formula; space group; system; theory; result; measured
Ni20Al3B6; Fm-3m; -; GGA-PBE; net moment 0.00 μB/atom; -
AgCuAs2Te2; No. 31; -; r2SCAN+D4; energy of formation -0.01 eV/atom; -
ordered Pt2Ge0.5Si0.5; No. 187; -; GGA-PBEsol; "density 16.31 g/cm³; mean distance to the nearest neighbour 2.528 Å; lattice constant a 4.134 Å; lattice constant c 6.062 Å; mean distance from the Pt site to its first shell of neighbours 2.807 Å"; -
Li2In3Sn2Pb; No. 47; -; GGA-PBE; "lattice constant a 4.534 Å; lattice constant b 4.716 Å; lattice constant c 9.410 Å; density 6.627 g/cm³; mean distance to the nearest neighbour 3.237 Å; shortest distance from Pb to its first shell of neighbours 3.271 Å"; -
MnPBr; No. 29; FM spin arrangement; HSEsol; net moment 0.33 μB/atom; -
ordered Ge2.5Si0.5N4; No. 82; -2.4% isotropic strain within the (001) plane; GGA-PBEsol; mean electron mass 0.26 m_e; -
HfTeO4; Cmmm; -; MACE-MPA-0+D3(BJ) (machine-learned potential); volume 13.5 Å³/atom; -
Zr4C3N; No. 221; -; LDA; density of states within about 0.2 eV of the Fermi level 0.201 states/eV per atom; -
FeB-type LaSi; -; under 1 GPa pressure; GGA-PBEsol; "density of states within about 0.2 eV of the Fermi level 0.887 states/eV per atom; melting point 1749 K"; LaSi (Pnma) at ambient pressure: melting point 1893 K (polycrystal, differential thermal analysis)
MoMnCdAl9; No. 187; -; LAK; net moment 0.22 μB/atom; -
ordered Si0.25Ge0.75O2; No. 71; -; PET-OMat-S (machine-learned potential); volume 9.3 Å³/atom; -
Sr2LaRuO6; No. 148; +1.5% isotropic strain within the (11-20) plane; MACE-MPA-0 (machine-learned potential); volume 15.4 Å³/atom; -